First-principles data

Calculations on Cu3SrSO3 [Pm, No. 6] with DFT-r2SCAN yield a calculated density of 4.675 g cm⁻³, an angle between the a and c axes of the conventional cell of 112.6 ° and an average nearest-neighbor distance around S (CN = 3) of 2.177 Å.

Calculations on TiHfSe2Te2 [P-3m1, No. 164] ([11-20] axis strained uniaxially by +1.5%) with optB88-vdW (remark: without LO-TO splitting) yield a highest-frequency Γ mode without LO–TO splitting of 250 1/cm.

Calculations on TaGeSi [I4mm, No. 107] with DFT (LDA) yield a N(E) within ~0.2 eV of EF of 0.273 states/eV per atom and an average Fermi velocity of 7.756 10⁵ m/s.

With vdW-DF-C09, we obtain for V3TiC4 [Pmm2, No. 25] a N(E) within ~0.2 eV of EF of 0.593 states/eV per atom.

Calculations on Ni2Lu2Te [P-6m2, No. 187] with PET-OMat-S (machine-learned potential) yield an average volume per atom of 21 A^3/atom.

Calculations on Ba2Eu2InGa3Al4 [I4mm] with DFT-PBEsol yield a calculated density of 5.439 g cm⁻³, an average nearest-neighbour interatomic distance of 2.900 Å, a lattice parameter a of 6.254 Å, a cell length c of 15.78 Å and an average distance from the Eu site to its 8 nearest neighbors of 3.232 Å.

With DFT-r2SCAN, we obtain for hexagonal Gd2O3 ((10-10) in-plane biaxial strain of -3.6%, no out-of-plane cell relaxation) a min. optical phonon freq. at Γ (imag. as negative) of 115.4 1/cm.

With HSE06+BSE, we obtain for Li2TiF6 [P-31m] (+2.25% shear strain between [0001] and [1-100]) a binding energy of the lowest zero-momentum exciton of 3.303 eV, a first bright exciton energy EX of 4.794 eV and a n_BSE(589 nm) of 1.666.

Calculations on chalcopyrite SnCdAs2 ([110] axis strained uniaxially by +2%) with r2SCAN+D3(BJ) yield a strain energy per atom of 2.295 meV atom⁻¹ and a uniaxial stress (tension positive) of 1.319 GPa.

Calculations on L10 CuAu ([100] axis strained uniaxially by +1%) with r2SCAN+SOC yield a theoretical VBM–CBM gap of 0.0 eV.

Calculations on NiCdC2O6 [R-3, No. 148] (-2% (0001) biaxial strain) with sX-LDA yield a net magnetic moment μ of 0.2 Bohr magnetons per atom.

With DFT-r2SCAN, we obtain for wurtzite GaP [P63mc, No. 186] ((10-10) in-plane biaxial strain of +3.6%, no out-of-plane cell relaxation) a theoretical min. direct gap of 1.538 eV. Experimentally, GaP (P63mc) has a band gap of 2.19 eV (nanostructure, film, 10 K, photoluminescence excitation).

With SCAN+rVV10, we obtain for MgBaS2O8 [R-3, No. 148] a ΔEf of -2.4 eV atom⁻¹.

Calculations on CaMgS2 [P4/mmm] with DFT-PBEsol (remark: without LO-TO splitting) yield a highest-frequency Γ mode without LO–TO splitting of 322 1/cm.

With DFT-r2SCAN, we obtain for PtPdF6 [R-3, No. 148] ([0001] axis strained uniaxially by +0.5%) a lattice parameter a of 5.021 Å, a cell length c of 14.56 Å, a calculated density of 6.514 g cm⁻³, an average nearest-neighbour interatomic distance of 1.988 Å, a minimum first-shell distance around F of 1.971 Å and a maximum first-shell F–neighbour separation r_max of 2.108 Å. In the lab, unstrained PtPdF6 (LiSbF6 type, R-3) shows a = 5.04, c = 14.18 Å.

With DFT-PBEsol, we obtain for BaIn2PbCl6 [R3] (remark: doubtful) a cell length c of 19.02 Å.

Calculations on PtSn [P63/mmc] (on the lattice of TiSn) with DFT-PBEsol yield a N(E) within ~0.2 eV of EF of 0.392 states/eV per atom and an average Fermi velocity of 8.881 10⁵ m/s.

With DFT-r2SCAN, we obtain for HfFe5 [F-43m] (at 7.5 GPa) a lattice parameter a of 6.747 Å, a calculated density of 9.897 g cm⁻³, an average nearest-neighbour interatomic distance of 2.517 Å, a minimum first-shell distance around Hf of 2.798 Å, a maximum first-shell Hf–neighbour separation r_max of 2.922 Å and a relative volume variation of -3.921 %.

With HSEsol, we obtain for Cu2GeS3 [Imm2] (-2.25% uniaxial strain along [010]) (remark: doubtful) a theoretical VBM–CBM gap of 0.7 eV. As measured, unstrained Cu2GeS3 (Cc) has a band gap of 1.59 eV (exciton photoluminescence).

With DFT-HSE06, we obtain for AgCsO2 [Pmmm, No. 47] a theoretical min. direct gap of 2.646 eV.

Calculations on WNi [P4/mmm] with LAK yield an average volume per atom of 13 A^3/atom.

Calculations on LiZr2Mg2 [I4/mmm, No. 139] with PET-OMat-S (machine-learned potential) (remark: doubtful: it relaxed to a cell whose proportions differ from the given one's by over 8%) yield a min. optical phonon freq. at Γ (imag. as negative) of 87.10 1/cm.

Calculations on In5Ge [Cmmm, No. 65] (with the lattice vectors of In5Sn) with DFT-r2SCAN yield a N(E) within ~0.2 eV of EF of 0.472 states/eV per atom.

Calculations on AuPd2V [P4/mmm, No. 123] with LAK yield a theoretical VBM–CBM gap of 0.0 eV.

With DFT-PBEsol, we obtain for In4NSbPAs [Cm, No. 8] ([010] axis strained uniaxially by -0.75%) (remark: without LO-TO splitting) a highest-frequency Γ mode without LO–TO splitting of 488 1/cm.

With DFT-PBEsol, we obtain for In5P4Sb [Cm] (+2% uniaxial strain along [100]) a strain energy per atom of 3.013 meV atom⁻¹ and a uniaxial stress (tension positive) of 1.804 GPa.

With LAK, we obtain for ordered Si0.5Sn0.25Ge0.25 [Cc, No. 9] ([001] axis strained uniaxially by -1%) a strain energy per atom of 1.051 meV atom⁻¹ and a uniaxial stress (tension positive) of -1.346 GPa.

With r2SCAN+D4, we obtain for Lu3LaS4F4 [Imm2, No. 44] a mean clamped-ion dielectric constant of 5.340 and a long-wavelength refractive index n∞ averaged over polarisation directions of 2.311.

Calculations on brownmillerite Sr2In2O5 [Ima2] with DFT-r2SCAN yield an average volume per atom of 16 A^3/atom. Measurements on it find a volume of 15.46 Å³/atom (diffraction).

With rVV10, we obtain for PbRaLi2Se4 [I-42m, No. 121] an average volume per atom of 30 A^3/atom.

With MACE-MPA-0 (machine-learned potential), we obtain for Mg4Ca2Eu5Ba [I4/mmm, No. 139] an average volume per atom of 37 A^3/atom.

With PBEsol on HSE06 bands + spin-orbit coupling, we obtain for rhombohedral Al4C3 [R-3m] (+2% uniaxial strain along [11-20]) a mean mobility of electrons over crystal directions at room temperature of 179.1 cm² V⁻¹ s⁻¹, a μe along the stress axis at room temperature of 405.0 cm² V⁻¹ s⁻¹, an average electron mobility perpendicular to the stress at room temperature of 66.15 cm² V⁻¹ s⁻¹, a p-type carrier mobility at room temperature (orientational average) of 56.89 cm² V⁻¹ s⁻¹, a hole mobility parallel to the applied stress at room temperature of 30.74 cm² V⁻¹ s⁻¹ and an average μh normal to the stress axis at room temperature of 69.96 cm² V⁻¹ s⁻¹.